| crystal | symmetry | case | method | calculated smallest direct gap [eV] | measured |
|---|---|---|---|---|---|
| rhombohedral indium gallium zinc oxide InGaZnO4 | No. 160 | - | PBE0+D4 | 3.482 | InGaZnO4 (R-3m): band gap = 3.27 eV (powder, optical gap) |
| GeZrO4 | Cmmm | (100) surface, 9.9 Å film | PBE | 0.556 | - |